{"formula": "cubic Cd2HfZrO6", "sg": "Fm-3m", "xc": "r²SCAN", "remark": "without LO-TO splitting", "highest zone-center phonon frequency [cm⁻¹]": 915}
{"formula": "hexagonal La2SSe2", "sg": "P-6m2", "xc": "PET-OMat-S+D3(BJ) (machine-learned potential)", "remark": "without LO-TO splitting", "highest zone-center phonon frequency [cm⁻¹]": 322}
{"formula": "rhombohedral CaAl2HfO6", "sg": "R32", "xc": "MACE-MPA-0 (machine-learned potential)", "remark": "without LO-TO splitting", "highest zone-center phonon frequency [cm⁻¹]": 777}
{"formula": "orthorhombic SnO", "sg": "Pmn2_1", "case": "+1.2% biaxial strain in the (010) plane", "xc": "LDA", "remark": "without LO-TO splitting", "highest zone-center phonon frequency [cm⁻¹]": 476}
{"formula": "tetragonal Cd2PbP2", "sg": "P-4m2", "xc": "GGA-PBE", "remark": "without LO-TO splitting", "highest zone-center phonon frequency [cm⁻¹]": 206}
{"formula": "vacancy-ordered double perovskite Cs2SnCl6", "case": "+2% biaxial strain in the (001) plane, other dimensions held", "xc": "GGA-PBE", "remark": "without LO-TO splitting", "highest zone-center phonon frequency [cm⁻¹]": 280, "experimental value": "unstrained Cs2SnCl6 (vacancy-ordered double perovskite, Fm-3m): highest zone-centre phonon 308 cm⁻¹ (powder, Raman spectroscopy)"}
{"formula": "hexagonal Mg4SSe3", "sg": "P-6m2", "xc": "GGA-PBEsol", "remark": "without LO-TO splitting", "highest zone-center phonon frequency [cm⁻¹]": 287}
{"formula": "B2 YAu", "xc": "PET-OMat-S (machine-learned potential)", "remark": "without LO-TO splitting", "highest zone-center phonon frequency [cm⁻¹]": 95}
{"formula": "tetragonal BaSrTi2O6", "sg": "P4/mmm", "case": "+2.4% biaxial strain in the (100) plane, other dimensions held", "xc": "GGA-PBEsol", "remark": "without LO-TO splitting", "highest zone-center phonon frequency [cm⁻¹]": 641}
{"formula": "TaVN2", "sg": "P-6m2", "case": "+1% biaxial strain in the (0001) plane", "xc": "GGA-PBEsol", "remark": "without LO-TO splitting", "highest zone-center phonon frequency [cm⁻¹]": 641}
{"formula": "tetragonal SrBaHf2O6", "sg": "P4/mmm", "case": "+0.8% biaxial strain in the (110) plane", "xc": "CHGNet 0.3.0 (machine-learned potential)", "remark": "without LO-TO splitting", "highest zone-center phonon frequency [cm⁻¹]": 687}
{"formula": "cubic Li2O", "sg": "Fm-3m", "case": "+1.2% biaxial strain in the (110) plane", "xc": "rigid-ion Morse (force field)", "remark": "without LO-TO splitting", "highest zone-center phonon frequency [cm⁻¹]": 551, "experimental value": "unstrained Li2O (antifluorite, Fm-3m): highest zone-centre phonon 520 cm⁻¹ (powder, Raman spectroscopy)"}
{"formula": "wurtzite ZnTe", "sg": "P6_3mc", "case": "-0.5% biaxial strain in the (0001) plane", "xc": "GGA-PBE", "remark": "without LO-TO splitting", "highest zone-center phonon frequency [cm⁻¹]": 174, "experimental value": "unstrained ZnTe (zinc blende, F-43m): highest zone-centre phonon 177 cm⁻¹ (single crystal, 300 K, off-resonance Raman)"}
{"formula": "1T-TaSe2", "sg": "P-3m1", "case": "-2% biaxial strain in the (0001) plane", "xc": "optB88-vdW", "remark": "without LO-TO splitting", "highest zone-center phonon frequency [cm⁻¹]": 261}
{"formula": "WC", "sg": "Fm-3m", "case": "-1.5% biaxial strain in the (110) plane", "xc": "GGA-PBEsol", "remark": "without LO-TO splitting", "highest zone-center phonon frequency [cm⁻¹]": 487}
{"formula": "trigonal In2Ga3AlN6", "sg": "P3m1", "xc": "GGA-PBEsol", "remark": "without LO-TO splitting", "highest zone-center phonon frequency [cm⁻¹]": 778}